DFT results

formula; symmetry; case; lab value; method; mean atomic volume [A^3/atom]
Hf3N; P6322; -; -; PBEsol; 17.0
SrCaO4; C2; -3% biaxial strain in the (001) plane; -; LDA; 12.8
wurtzite InN; P63mc; -1.5% uniaxial strain along [1-100]; unstrained InN (P63mc): volume = 15.39 Å³/atom (diffraction); PBEsol; 15.3
ordered PbS0.2Se0.8; C2/m; -; -; r²SCAN+rVV10; 28.4